Computed values

Crystal & Symmetry & System & Functional & Remark & Result & experiment \\
\hline
GeSiO4 & C2221 & (110) facet, film thickness 15.2 Å & vdW-DF-cx & - & calculated band gap 3.94 eV & - \\
baddeleyite-type hafnium(IV) oxide & - & - & HSE06@PBE & - & calculated widest gap near the Fermi level 5.899 eV; calculated gap between filled and empty levels 5.899 eV & band gap = 5.9 eV \\
zinc monoxide & Imm2 & nitrogen incorporated on the oxygen sublattice, biaxial ε∥ = -4.5% on (110), 12.5% N & mBJ & doubtful & calculated widest gap near the Fermi level 0.683 eV & undoped ZnO (hexagonal): band gap = 3.3 eV (4 K, direct) \\
beta-tritin tetranitride & P63/m & (0001) facet, film thickness 6.9 Å & LDA & - & electron affinity 5.32 eV & - \\